First-principles data

At the PBE level, the point defect N_O (next to 2 Zr) in TiZrPb2O6 (space group Pm) (1 in 18) shows a cell parameter a of 4.272 angstrom, a b of 8.018 angstrom, a c of 4.192 angstrom, a mean distance between the dopant and its 2 nearest neighbours of 2.229 angstrom and a relative change in mean atomic volume of 0.053 %.
At the PBEsol level, the point defect Br_Te in FeZr6Te2 (space group P31m) (1 in 6) shows a substitution energy E_sub of 1.2 eV.
At the PBE level, a sheet of ZrBr (space group R-3m) (2 layers) (remark: doubtful) shows a N(E) within ~0.2 eV of E_F of 0.199 states/eV per atom.
According to vdW-DF-cx, the neutral point defect Sc_Ta (site 2 of 2) in Ta2ScYO8 (space group P2) (24-atom cell) has a net spin magnetisation per cell of 2 Bohr magnetons and a maximum atom-resolved spin moment of 0.449 Bohr magnetons.
At the PBE+D3(BJ) level, an ultrathin sheet of Ga4N3Cl3 (space group Cm) (2 layers) shows a mean nearest-neighbour (NN) spacing of 1.971 angstrom and a separation of the outermost nuclei along the surface normal of 12.87 angstrom.
At the PBE level, Bi2CoMnSb2 (space group Pm) shows a N(E) within ~0.4 eV of E_F of 0.599 states/eV per atom, a spin polarization around the Fermi energy of -22.01 % and a maximum atom-resolved spin moment of 2.752 Bohr magnetons.
At the MACE-MPA-0 (machine-learned potential) level, the neutral point defect V_N (site 3 of 3) in Sc4AlN5 (space group R-3m) (40-atom cell, from the pure elements) shows an energy of formation of 3.4 eV.
According to LDA, the neutral point defect S_Mo in a sheet of MoS2 (under +1.5% of biaxial strain in its plane, 36-atom cell) has an E_vac − E_VBM of 5.8 eV.
According to revPBE, a (11-20) surface slab of TaSiC2 (about 10 Å thick (on the ordered crystal's own axes)) has a N(E) within ~0.2 eV of E_F of 0.238 states/eV per atom.
According to PBE+D3, a (11-20)-oriented Ba2Ag2PBi surface (space group P-6m2) (9.4 Å film) has an EA of 2.9 eV.
At the HSE06@PBE level, a (11-20) surface slab of GaP (about 8 Å thick, with Sb for the outermost P) shows a theoretical min. direct gap of 1.974 eV.
According to SevenNet-0 (machine-learned potential), SnGeO4 (space group C2) has a ΔE_f of -1.5 eV atom⁻¹.
At the PBE level, orthorhombic Cu2GeSe3 shows a cell parameter a of 4.052 angstrom, a b of 11.88 angstrom, a c of 5.600 angstrom, a density of 5.379 g cm⁻³, a mean nearest-neighbour (NN) spacing of 2.422 angstrom and a minimum nearest-neighbour distance of 2.416 angstrom. As measured, Cu2GeSe3 (Imm2) has a = 5.589, c = 5.485 Å (298 K, on the paper's own axes) and a density of 5.57 g/cm³.
At the PBE level, Pd3PtGe4 (space group Cmc21) shows a N(E) within ~0.4 eV of E_F of 0.291 states/eV per atom.
At the r²SCAN+SOC level, fcc Ag shows a volume of 17 Å³ per atom. When it is measured, the volume is 16.87 Å³/atom (diffraction).
According to LDA, a (10-10)-oriented Mo2ZrN3 surface (space group P6322) (13.0 Å film) has a N(E) within ~0.2 eV of E_F of 0.385 states/eV per atom.